Ag6TeO6 [R-3]
functional: GW (G₀W₀@r²SCAN)
theoretical smallest direct gap: 1.841 eV

orthorhombic N1 O2 Sr1 Ta1 [No. 26], uniaxially strained by +1% along [010]
functional: PBEsol
theoretical smallest direct gap: 1.063 eV
lab value: unstrained N1 O2 Sr1 Ta1 (I4/mcm): band gap = 2.1 eV

tetragonal ordered PbSe0.75Te0.25 [No. 99]
functional: r2SCAN
theoretical smallest direct gap: 0.425 eV

hexagonal O1 Ra1 [No. 194]
functional: r²SCAN+SOC
theoretical smallest direct gap: 2.689 eV

orthorhombic Al1 B6 P1 Sb6 [No. 44]
functional: HSE06
theoretical smallest direct gap: 1.474 eV
hole mass (harmonic mean over directions): 0.211 m_e

monoclinic Ga6 In1 P4 Sb3 [No. 8], uniaxially strained by +1% along [010]
functional: PBEsol
remark: doubtful: the gap is so narrow that the bands may be crossed or inverted
theoretical smallest direct gap: 0.060 eV

PNO2F6 [C2/m], at 0.5 GPa
functional: HSE06+D3
theoretical smallest direct gap: 5.821 eV

Li3TaSSe3 [R3m]
functional: HSE06
theoretical smallest direct gap: 3.998 eV

trigonal Hg1 Mg2 S2 Te1 [No. 156]
functional: HSE06
theoretical smallest direct gap: 0.334 eV

tetragonal Cu2 Lu1 O2 Sc1 Se2 [No. 99], 20 GPa
functional: WC
theoretical smallest direct gap: 1.912 eV

monoclinic Hg1 Mg2 S1 Se3 Zn1 [No. 6], 1 GPa
functional: HSE06
theoretical smallest direct gap: 1.900 eV
hole mass (harmonic mean over directions): 0.376 m_e

Kr [Fm-3m], at 2 GPa
functional: HSE06+D3
theoretical smallest direct gap: 8.851 eV
median energy of the optical transitions: 14.24 eV
lab value: Kr (solid, Fm-3m) at ambient pressure: band gap = 11.6 eV (single crystal)

tetragonal Ag1 Au1 B2 S4 [No. 82]
functional: HSE06
theoretical smallest direct gap: 2.989 eV
hole mass (harmonic mean over directions): 0.784 m_e

LaPbO2Br [I4mm]
functional: RS-DDH
theoretical smallest direct gap: 4.559 eV

KAgO2 [Pmmm], -1% biaxial strain in the (001) plane
functional: HSE12
theoretical smallest direct gap: 3.399 eV

ilmenite-type ZnGeO3 [R-3]
functional: r2SCAN
theoretical smallest direct gap: 3.280 eV

orthorhombic I3 O1 P1 [No. 31], +1.5% [001] uniaxial strain, lateral dimensions fixed
functional: HSE06+D3
remark: doubtful: the differences between the cells may be largely numerical noise or rounding
theoretical smallest direct gap: 3.265 eV

tetragonal Ba1 In2 O4 [No. 139]
functional: HSE06+D3(BJ)
theoretical smallest direct gap: 2.445 eV
lab value: Ba1 In2 O4 (monoclinic, P21/c): band gap = 2.8 eV (powder, diffuse reflectance)

rhombohedral C6H12N3OP [No. 160], 8 GPa
functional: PBEsol+D3(BJ)
theoretical smallest direct gap: 4.008 eV

Mg3BN3 [P4/mmm], +1.5% uniaxial strain along [001], other dimensions held
functional: GW (G₀W₀@HSE06)
theoretical smallest direct gap: 2.421 eV

monoclinic Ag2 F4 O2 Ru1 [No. 12]
functional: HSE06
theoretical smallest direct gap: 2.090 eV

ZrP2O6H2 [P-3m1], +1.6% biaxial strain in the (0001) plane, other dimensions held
functional: r²SCAN+D3(BJ)
theoretical smallest direct gap: 4.645 eV

hexagonal Al1 B1 Ba1 F2 O3 [No. 176]
functional: HSE06
theoretical smallest direct gap: 8.447 eV
lab value: Al1 B1 Ba1 F2 O3 (P-62c): optical gap = 7.52 eV (UV absorption edge)

cubic Cs2 F6 N1 Na1 [No. 225], 9 GPa
functional: DD-PBE0
theoretical smallest direct gap: 5.926 eV

MnNF [Pmn21], at 4 GPa
functional: r2SCAN
theoretical smallest direct gap: 0.571 eV

trigonal Al1 As3 Ga5 Sb3 [No. 156]
functional: HSE06
theoretical smallest direct gap: 0.264 eV

monoclinic C4 O1 S5 [No. 7], 4 GPa
functional: r²SCAN+D4
theoretical smallest direct gap: 1.589 eV

orthorhombic As1 Mg2 N3 [No. 36], [100], [001] shear strain component = +1.12%
functional: HSE06
theoretical smallest direct gap: 4.277 eV
median energy of the optical transitions: 9.713 eV
energy relative to the unstrained cell: 0.413 meV/atom
shear stress: 0.991 GPa

orthorhombic H4 I2 O2 Pd1 [No. 53], 2.5 GPa
functional: revM06
theoretical smallest direct gap: 3.548 eV
median energy of the optical transitions: 8.918 eV

trigonal Cs1 F6 Rb1 Sn1 [No. 149]
functional: TASK
theoretical smallest direct gap: 8.301 eV

Mg2SnSiN4 [I-4], +2% uniaxial strain along [001]
functional: PBEsol
theoretical smallest direct gap: 2.359 eV

monoclinic H4 Pb1 [No. 15]
functional: r²SCAN+rVV10
theoretical smallest direct gap: 4.375 eV